Computed values

cubic aluminum arsenide | PET-OMat-S+D3(BJ) (machine-learned potential) | atomic volume 22.8 Å³ per atom [lab value: volume 22.67 Å³/atom (diffraction)]
trigonal InGa2N3 (indium gallium nitride) (P3m1) | DFT (PBE) | atomic volume 13.4 Å³ per atom
tetragonal intermetallic Co2PtPd5 (P4/mmm) | PET-OMat-S (machine-learned potential) | atomic volume 14.4 Å³ per atom
Hf2WMoN4 (C2/m) | r2SCAN meta-GGA | atomic volume 10.9 Å³ per atom